Computed values

According to PBEsol, the (100) surface plane of orthorhombic Pt2GaSb [#31] (film 5.7 angstroms in thickness) has a mean distance to the nearest neighbour of 2.523 Å, a distance between the film's outermost nuclei of 4.199 Å and a shortest distance between two atoms of 2.461 Å. According to PBE0, BaSrTiSnO6 [Pmmm] has a calculated band gap of 4.64 eV. At the HSE06 level, the (11-20) surface of Al2NP [P3m1] (7.0 Å film) shows a calculated smallest direct gap of 2.409 eV. Experimentally, TiSi (Pnma) has a formation enthalpy of -145 kJ/mol, or -0.752 eV/atom (direct reaction calorimetry). According to PBE, FeB-type TiSi [#62] has an energy of formation of -0.77 eV per atom.